{"compound": "Zr₂NbSi₂", "space_group": "P4/mbm", "method": "PBEsol", "volume [Å³ per atom]": 17.3}
{"compound": "Ag₂CdSnTeS₂Se", "space_group": "Cm", "method": "LDA", "volume [Å³ per atom]": 25.9}
{"compound": "Mg₂BrI₃", "space_group": "Pm", "method": "PET-MAD-S 1.6+D3(BJ) (machine-learned potential)", "volume [Å³ per atom]": 32.2}
{"compound": "Au₂GeSb", "space_group": "Pmmn", "method": "r²SCAN", "volume [Å³ per atom]": 21.7}
{"compound": "PdTl2", "space_group": "I4/mcm", "expt.": "volume 21.58 Å³/atom (diffraction)", "method": "r²SCAN", "volume [Å³ per atom]": 22.5}
{"compound": "TiRhP", "space_group": "P-62m", "method": "PBEsol", "volume [Å³ per atom]": 13.5}
{"compound": "Zr₄Al", "space_group": "I4/m", "method": "PBEsol", "volume [Å³ per atom]": 20.9}
{"compound": "Mg₂Cd₃Te₅", "space_group": "Imm2", "method": "r²SCAN", "volume [Å³ per atom]": 34.6}
{"compound": "Au₄Ag₃Cd₂", "space_group": "C2/m", "method": "HSE06", "volume [Å³ per atom]": 18.1}
{"compound": "RuCo₂PtAl₄", "space_group": "R-3m", "method": "r²SCAN", "volume [Å³ per atom]": 12.5}
{"compound": "Pt2Ni3Sn4", "space_group": "P3m1", "method": "PET-OMat-S (machine-learned potential)", "volume [Å³ per atom]": 17.9}
{"compound": "Hf3Zr6Ti3Fe2Se4", "space_group": "P31m", "method": "PBEsol", "volume [Å³ per atom]": 17.8}
{"compound": "Mg₈La", "space_group": "I4/mmm", "method": "SevenNet-0 (machine-learned potential)", "remark": "doubtful: it relaxed to a cell whose proportions differ from the given one's by over 8%", "volume [Å³ per atom]": 25.2}
{"compound": "Ca2LaN2", "space_group": "R-3m", "method": "r²SCAN", "volume [Å³ per atom]": 22.3}
{"compound": "CuGePS", "space_group": "R3m", "method": "PBEsol", "volume [Å³ per atom]": 18.4}
{"compound": "HgMg₂SeSTe", "space_group": "Cm", "method": "HSE06", "volume [Å³ per atom]": 28.0}
{"compound": "Na₂MgCoF₆", "space_group": "R3", "method": "r²SCAN", "volume [Å³ per atom]": 11.7}
{"compound": "Ba₂Y₂O₅", "space_group": "C2/m", "method": "MACE-MPA-0+D3(BJ) (machine-learned potential)", "volume [Å³ per atom]": 17.6}
{"compound": "Sc₂CuS", "space_group": "Cmcm", "method": "PET-OMAD-S (machine-learned potential)", "volume [Å³ per atom]": 17.2}
{"compound": "CaCuO₂", "space_group": "Cmmm", "method": "PET-MAD-S 1.6 (machine-learned potential)", "volume [Å³ per atom]": 12.0}
{"compound": "TaPt₂Se₃Te₃", "space_group": "Cm", "method": "MACE-MPA-0 (machine-learned potential)", "volume [Å³ per atom]": 26.8}
{"compound": "MgPb2Sn2Se5", "space_group": "Imm2", "method": "PET-OMat-S (machine-learned potential)", "volume [Å³ per atom]": 27.5}
{"compound": "Sc2CSe", "space_group": "R3m", "method": "HSE06", "volume [Å³ per atom]": 21.2}
{"compound": "Pt₂Sn", "space_group": "I4/mmm", "method": "PET-MAD-S 1.6 (machine-learned potential)", "volume [Å³ per atom]": 19.3}
{"compound": "VSn₂TaTe₂Se₆", "space_group": "Pm", "method": "r2SCAN+D3(BJ)", "volume [Å³ per atom]": 26.2}
{"compound": "BaO", "space_group": "F-43m", "method": "PBEsol", "volume [Å³ per atom]": 25.6}
{"compound": "AlIn₂GaN₄", "space_group": "I-4", "method": "vdW-DF3-opt1", "volume [Å³ per atom]": 13.1}
{"compound": "VPdNi₄", "space_group": "F-43m", "method": "r²SCAN", "volume [Å³ per atom]": 11.6}
{"compound": "CdHgSSe", "space_group": "Cm", "method": "PET-OMAD-S (machine-learned potential)", "volume [Å³ per atom]": 26.7}
{"compound": "Cu₂TiSeTe₂", "space_group": "Cmc2₁", "method": "PBEsol", "volume [Å³ per atom]": 20.4}
{"compound": "Al₄PAsSb₂", "space_group": "P3m1", "method": "PET-OMAD-S+D3(BJ) (machine-learned potential)", "volume [Å³ per atom]": 24.4}
{"compound": "Hf₂Zr₂TiSe₁₀", "space_group": "Cm", "method": "r2SCAN+D3(BJ)", "volume [Å³ per atom]": 24.7}